Computed values

GGA-PBEsol gives CdScPS (R3m) a static ε_r of 12.
GGA-PBEsol predicts that AlPS2Se2 (No. 1) has a static ε_r of 9.
GGA-PBEsol gives MgCuRbS2 (No. 67) a static ε_r of 11.
r²SCAN predicts that La3NbO7 (Pnma) (+1.2% biaxial strain in the (100) plane) has a static ε_r of 32.
GGA-PBEsol predicts that Mo2TiHfO10 (No. 2) has a static ε_r of 32.
GGA-PBEsol predicts that YbRbS2 (No. 194) has a static ε_r of 12.
r2SCAN+D4 gives alpha-lithium nitride (+2% (0001) biaxial strain) a static ε_r of 10. Experimentally, unstrained Li3N (P6/mmm) has a static permittivity of 6 (along c, infrared reflectivity).
GGA-PBEsol predicts that PtCs2C6N6 (No. 162) has a static ε_r of 4.
GGA-PBEsol gives ZnCdS2 (No. 115) (+0.8% (110) biaxial strain) a static ε_r of 10.
r²SCAN gives rhombohedral barium titanium oxide (No. 160) (remark: doubtful: two programs disagree under PBEsol) a static ε_r of 39. Experiment gives it a static permittivity of 500 (trigonal perovskite, 173 to 203 K, approximate, below 100 MHz).
GGA-PBEsol gives half-Heusler TiNiSn (F-43m) (remark: doubtful) a static ε_r of 30.
GGA-PBEsol predicts that InGaZnO4 (R3m) (remark: doubtful) has a static ε_r of 11.